Comparing methods with experiment: C12

hcp Hf (P63/mmc): calculated: PBE 72.13 GPa; LDA 78.8 GPa; r2SCAN 72.5 GPa; PBEsol 76.39 GPa; HSE06 67.7 GPa | lab: 77.2 GPa (hcp, single crystal, 298 K, contains 4.1 mass% Zr); 77 GPa (experimental value quoted from Landolt-Börnstein); 75.7 GPa (hcp, single crystal, 173 K, contains 4.1 mass% Zr); 74.5 GPa (single crystal)
rock-salt AgBr (Fm-3m): calculated: PBE 31.82 GPa; HSE06 30.8 GPa; PBEsol 39.71 GPa; r2SCAN 35 GPa; rVV10 33.7 GPa | lab: 33 GPa (single crystal, 293 K, ultrasonic)
cubic BaF2: calculated: PBEsol 45.42 GPa; PBE0 40.5 GPa; PBE 37.38 GPa; HSE06 40.1 GPa; LDA 55.24 GPa | lab: 40 GPa (CaF2 type, single crystal, 298 K); 41.57 GPa (single crystal, 298 K); 41 GPa (frankdicksonite, single crystal, 298 K); 40.3 GPa (fluorite, single crystal)
rock-salt NbC (Fm-3m): calculated: HSE06 128 GPa; optB88-vdW 120.3 GPa; LDA 126.8 GPa; PBEsol 123.4 GPa; PBE 121 GPa | lab: 200 GPa (rock salt, single crystal)
Ag (Fm-3m): calculated: PBEsol 106.7 GPa; r2SCAN 93.54 GPa; OFR2 106 GPa; PBE 81.55 GPa; HSE06 77.4 GPa | lab: 93.4 GPa (A1, single crystal, 298 K, adiabatic); 92 GPa (cubic, 298 K); 93.67 GPa (300 K, adiabatic)
body-centered cubic W: calculated: HSE06 206 GPa; revTPSS 215 GPa; rev-vdW-DF2 201.3 GPa; PBEsol 214.9 GPa; r2SCAN 206.1 GPa | lab: 198 GPa (bcc); 205.8 GPa (single crystal, 293 K, ultrasonic); 204.37 GPa (cubic, single crystal, 297 K)
Ni2SiO4 (Fd-3m): calculated: HSE06 150 GPa; PBEsol 154 GPa; LDA 171 GPa; PBE0 151 GPa; PBE 137 GPa | lab: 155 GPa (single crystal, 293 K, Brillouin spectroscopy)
rutile (TiO2): calculated: r2SCAN+D4 204 GPa; PBE 169.1 GPa; PBE0 196 GPa; HSEsol 215 GPa; MACE-MPA-0 (machine-learned potential) 166.8 GPa | lab: 176 GPa (rutile, single crystal, 293 K); 178 GPa (rutile, single crystal, 298 K, adiabatic); 177 GPa (rutile, 298 K); 175 GPa (single crystal, 300 K)
Pb (Fm-3m): calculated: LDA 48.2 GPa; rev-vdW-DF2 39.1 GPa; PBE 35.97 GPa; r2SCAN 40.8 GPa; HSE06 40.7 GPa | lab: 40.9 GPa (fcc, single crystal, 298 K); 41 GPa (fcc, single crystal); 42.29 GPa (single crystal, 300 K)
A15 V3Ge (Pm-3n): calculated: vdW-DF2 131 GPa; r2SCAN+D4 151 GPa; r2SCAN 149 GPa; PBE 154 GPa; LDA 202 GPa | lab: 113.3 GPa (A15, single crystal, 77 K); 104.2 GPa (single crystal, 300 K, ultrasonic pulse technique)